Simulation summary

CdPb3Se4 (I-42m) by B3PW91 => calculated band gap 1.79 eV
CS2 (Pbcn), at 2 GPa by r²SCAN+D3(BJ) => reciprocal of the direction-averaged inverse hole effective mass 0.843 m_0
Ni7Ru3 (No. 12) by r2SCAN => net spin moment 0.97 Bohr magnetons per atom
GaCo2V (No. 221) by PBEsol => formation energy per atom -0.29 eV/atom; vs measured: GaCo2V (Fm-3m): formation enthalpy -113.6 kJ/mol (powder, 298 K, high-temperature direct synthesis calorimetry)
Rb2LiCdF6 (Fm-3m), -0.5% biaxial strain in the (001) plane by r2SCAN => N(E) within ~0.2 eV of EF 0.727 states/eV per atom, strain energy Es 0.292 meV/atom, average in-plane stress (σxx + σyy)/2 (tensile > 0) -0.385 GPa
Cs2CdTe2 (Ibam) by SevenNet-0+D3(BJ) (machine-learned potential) => formation energy per atom -0.89 eV/atom
InAl7As7P (Cm), +3% biaxial strain in the (100) plane, other dimensions held by r2SCAN => calculated band gap 1.74 eV
Sc2GeSe4 (No. 227) by r2SCAN => a-axis length 11.31 Å, ρ 4.388 g cm⁻³, average distance from each atom to its closest neighbor 2.667 Å